First-principles data

MgLi3La6Sr2 (space group No. 107) by DFT-PBEsol => formation energy 0.14 eV/atom
(110)-oriented RhNaRb2F6 surface (space group No. 225), 6.0 Å thick layer by DFT-HSE06 => mean distance to the nearest neighbour 2.149 Å, distance between the film's outermost nuclei 5.403 Å, shortest distance between two atoms 1.937 Å
Ni3CoHf2Si4 (space group No. 115) by MS-PBEl => density of states within about 0.4 eV of the Fermi level 0.499 states/eV per atom, spin polarisation near the Fermi level 9.12 %, largest spin moment on one atom 0.766 μB
Pb6S2SeTe3 (space group No. 5) by DFT-HSE06 => computed widest gap near the Fermi level 0.945 eV, computed gap between filled and empty levels 0.945 eV
Ir2SrSi2 (space group No. 129) by MACE-MPA-0 (machine-learned potential) => shear modulus (Hill average) 44.95 GPa, Young's modulus (Hill average) 118.9 GPa, elastic constant C11 190.3 GPa, elastic constant C12 80.66 GPa, elastic constant C13 89.29 GPa, elastic constant C33 124.2 GPa
Li4SiGeS6 (space group Cm) by PET-MAD-S 1.6 (machine-learned potential) => bulk modulus 39 GPa
(100)-oriented Ni3Sb surface (space group No. 139), 3.7 Å thick layer by DFT-PBEsol => work function 4.60 eV
SrHOBr (space group No. 12) by DFT-HSE06 => computed widest gap near the Fermi level 5.685 eV, computed gap between filled and empty levels 5.685 eV
elpasolite-type FeLiK2F6 (space group No. 225), neutral F self-interstitial, relative to the pure elements, supercell of 30 atoms by DFT-PBEsol => formation energy 0.61 eV
Co3Mn2Ge (space group No. 164), Ga on the Ge site, on 1 of 6 sublattice sites by DFT-PBEsol => substitution energy 0.03 eV
(110)-oriented Ni2CoV3 surface (space group No. 123), 8.9 Å thick layer by PET-OMat-S (machine-learned potential) => surface energy 2.70 J/m2
(0001)-oriented α-hafnium metal surface, 15.0 Å thick layer by DFT-r2SCAN => mean distance to the nearest neighbour 3.018 Å, distance between the film's outermost nuclei 12.37 Å, shortest distance between two atoms 2.993 Å
(10-10)-oriented InRuZr6 surface (space group No. 148), 11.7 Å thick layer by DFT-HSE06 => work function 3.59 eV
Fe6BSi2 (space group No. 157), neutral Fe on the Si site, cell size N_atoms = 27 by DFT-r2SCAN => density of states within about 0.4 eV of the Fermi level 0.481 states/eV per atom, spin polarisation near the Fermi level -49.18 %, net spin moment of the cell 44.22 μB, largest spin moment on one atom 2.922 μB
Al4Ga4N7P (space group No. 8), neutral P on the Ga site (site 3 of 4), relative to the pure elements, supercell of 32 atoms by MACE-MPA-0 (machine-learned potential) => formation energy 1.75 eV
CuDyAs2 (space group No. 129) by PBEsol+SOC => largest spin moment on one atom 4.605 μB, largest orbital moment on one atom, in size 2.981 μB [observed: ordered moment = 10 μB (ZrCuSi2 type, for Dy, 2.5 K, neutron powder diffraction)]
(11-20)-oriented AlLaSi2 surface (space group No. 164), 4.2 Å thick layer by HISS+SOC => work function 3.84 eV
NaO (space group Cmce), (110) surface, 4.3 Å film by N12-SX => ionization potential 4.01 eV
In2IrCoFe2Ti2 (space group No. 115) by DFT-r2SCAN => density of states within about 0.4 eV of the Fermi level 0.345 states/eV per atom, energy of mixing from TiFeIrIn and TiFeCoIn in the F-43m structure 5.114 meV/atom
zircon-type ZrSiO4 by DFT-HSE06 => elastic constant C44 111.1 GPa, Poisson's ratio (Hill average) 0.296, longitudinal speed of sound in a polycrystal 8.941 km/s, transverse speed of sound in a polycrystal 4.812 km/s, elastic Debye temperature 721.6 K [observed: C44 = 113.6 GPa (ultrasonic pulse superposition and phase comparison), Poisson's ratio = 0.25 (zircon, 298 K), longitudinal speed of sound = 8.935 km/s (zircon, single crystal, 298 K, Hill average from single-crystal elastic constants, ultrasonic pulse), transverse speed of sound = 4.828 km/s (zircon, single crystal, 298 K, Hill average from single-crystal elastic constants, ultrasonic pulse), Debye temperature = 725 K (zircon, from elastic constants)]
Al2PAs (space group I-42d), (110) surface, 5.9 Å film by DFT-r2SCAN => electron affinity 5.01 eV
Fe4Nb5Si4 (space group No. 87), neutral Nb on the Fe site, cell size N_atoms = 26 by r²SCAN+rVV10 => density of states within about 0.4 eV of the Fermi level 0.599 states/eV per atom
germanium(IV) sulfide (space group No. 122), Cu on the Ge site, on 1 of 10 sublattice sites by DFT-PBEsol => net spin moment of the cell 0.972 μB, largest spin moment on one atom 0.111 μB
Y2Sc3GaN6 (space group C2/m) by DFT-r2SCAN => computed smallest direct gap 0.983 eV